Calculated properties

At the PET-OMat-S+D3(BJ) (machine-learned potential) level, RhIrHf2As2 (P-4m2) shows an atomic volume of 18 Å^3/atom.
At the HSE06 hybrid DFT level, CdFrI3 (C2/m) shows an atomic volume of 52 Å^3/atom.
At the SevenNet-0 (machine-learned potential) level, Ti3WCo2 (P4/mmm) shows an atomic volume of 14 Å^3/atom.
In experiments on ZrS (P4/nmm), the volume is 19.88 Å³/atom (diffraction). At the MACE-MPA-0 (machine-learned potential) level, ZrS (P4/nmm) shows an atomic volume of 18 Å^3/atom.
According to SevenNet-0 (machine-learned potential), In3P2As (I-4m2) has an atomic volume of 27 Å^3/atom.
According to DFT (PBEsol), NiPtPdTe6 (P312) has an atomic volume of 23 Å^3/atom.
According to BEEF-vdW, GaZnAg2Zr12 (Fm-3) has an atomic volume of 21 Å^3/atom.
At the HSE06 hybrid DFT level, Mg2La8Ag4ZnCu (P2/m) shows an atomic volume of 29 Å^3/atom.
According to HSE06 hybrid DFT, CaAl2Te4 (I422) has an atomic volume of 32 Å^3/atom.
At the DFT (PBEsol) level, VTa3N4 (P-6m2) shows an atomic volume of 10 Å^3/atom.
According to optPBE-vdW, In2AlGa6Ag3La3 (F222) has an atomic volume of 22 Å^3/atom.
At the PET-MAD-S 1.6 (machine-learned potential) level, BaSnPbTe3 (C2/m) shows an atomic volume of 37 Å^3/atom.
At the DFT (PBEsol) level, VNbZrN (P4mm) shows an atomic volume of 14 Å^3/atom.
According to r2SCAN meta-GGA, AlGeO3 (P-31m) has an atomic volume of 12 Å^3/atom.
According to PET-OMat-S (machine-learned potential), WNb2Si2 (P4/mbm) has an atomic volume of 16 Å^3/atom.
According to DFT (PBEsol), TiHf2N (Immm) has an atomic volume of 16 Å^3/atom.
According to DFT (PBEsol), IrCs2Cl4Br2 (I4/mmm) has an atomic volume of 30 Å^3/atom.
According to r2SCAN meta-GGA, Mg6SSe5 (P31m) has an atomic volume of 26 Å^3/atom.
At the HISS level, TiZrGe2Te2 (P4mm) shows an atomic volume of 20 Å^3/atom.
According to SevenNet-0+D3(BJ) (machine-learned potential), As4O2Se3S (Cm) has an atomic volume of 20 Å^3/atom.
According to rev-vdW-DF2, Sb2OSSe (C2/m) has an atomic volume of 23 Å^3/atom.
According to vdW-DF2, Ga2In2Se3Te (Pm) has an atomic volume of 33 Å^3/atom.
At the DFT (PBEsol) level, Rh4Fe (I4/mmm) (remark: not the ground state) shows an atomic volume of 13 Å^3/atom.
At the MACE-MPA-0 (machine-learned potential) level, AlGaAsSb (Pmm2) shows an atomic volume of 26 Å^3/atom.